[PBE+D3(BJ)] monoclinic NbOBrI (C2, no. 5): average volume per atom = 24.6 Å³ per atom
[SevenNet-0 (machine-learned potential)] monoclinic KMnS₂ (C2/c, no. 15): average volume per atom = 25.0 Å³ per atom
[PET-OMAD-S+D3(BJ) (machine-learned potential)] rhombohedral GaS (R3̄m, no. 166): average volume per atom = 20.2 Å³ per atom [measured: GaS (P63/mmc): volume = 21.57 Å³/atom (diffraction)]
[PBEsol] In2Ga2AlP5 (R3m): average volume per atom = 22.2 Å³ per atom
[PET-MAD-S 1.6 (machine-learned potential)] orthorhombic HfGeO₄ (Cmmm, no. 65): average volume per atom = 10.9 Å³ per atom [measured: HfGeO4 (I41/a): volume = 10.34 Å³/atom (diffraction)]
[SevenNet-0 (machine-learned potential)] BAlAs2 (P3m1): average volume per atom = 18.3 Å³ per atom
[SevenNet-l3i5 (machine-learned potential)] hexagonal MnFeAs (P6̄2m, no. 189): average volume per atom = 13.0 Å³ per atom [measured: volume = 13.38 Å³/atom (diffraction)]
[SevenNet-l3i5 (machine-learned potential)] rhombohedral Fe₂O₃ (R3̄c, no. 167): average volume per atom = 9.9 Å³ per atom [measured: Fe2O3 (C2/c): volume = 10.07 Å³/atom (293 K, diffraction)]
[r2SCAN] rhombohedral In₂GaAlS₆ (R3, no. 146): average volume per atom = 19.8 Å³ per atom
[PET-OMat-S (machine-learned potential)] orthorhombic MnIrB₄ (Pmm2, no. 25): average volume per atom = 8.6 Å³ per atom
[MACE-MPA-0 (machine-learned potential)] Sr2HgBi2 (Ibam): average volume per atom = 36.7 Å³ per atom
[r2SCAN+D3(BJ)] tetragonal PtAu (P4/mmm, no. 123): average volume per atom = 16.1 Å³ per atom
[PBE] rhombohedral BaAlBTiO₆ (R3, no. 146): average volume per atom = 13.5 Å³ per atom
[LDA] LaScO3 (C2/m): average volume per atom = 13.8 Å³ per atom [measured: LaScO3 (Pnma): volume = 13.31 Å³/atom (diffraction)]
[PET-MAD-S 1.6 (machine-learned potential)] orthorhombic Pb₄SnSeTe₂S₂ (Imm2, no. 44): average volume per atom = 30.3 Å³ per atom
[PET-OMAD-S (machine-learned potential)] rhombohedral WTiC₂ (R3̄m, no. 166): average volume per atom = 10.0 Å³ per atom
[r2SCAN] monoclinic SnSi₃O₈ (C2/m, no. 12): average volume per atom = 8.8 Å³ per atom
[PET-OMAD-S (machine-learned potential)] rhombohedral PdPtTe₂ (R3m, no. 160): average volume per atom = 22.2 Å³ per atom
[PET-OMAD-S (machine-learned potential)] monoclinic Nb₂AsP (Pc, no. 7): average volume per atom = 16.4 Å³ per atom
[MACE-MPA-0+D3(BJ) (machine-learned potential)] ScTaN2O (Cmmm): average volume per atom = 16.1 Å³ per atom
[LDA] orthorhombic SnCN₂H₅Br₃ (Amm2, no. 38): average volume per atom = 16.3 Å³ per atom
[MACE-MPA-0+D3(BJ) (machine-learned potential)] rhombohedral Be₃ZnSTe₃ (R3m, no. 160): average volume per atom = 21.4 Å³ per atom
[PBE] Na3TaNb2O9 (Amm2): average volume per atom = 12.6 Å³ per atom
[PET-OMAD-S+D3(BJ) (machine-learned potential)] WMoS2Te2 (Cm): average volume per atom = 20.1 Å³ per atom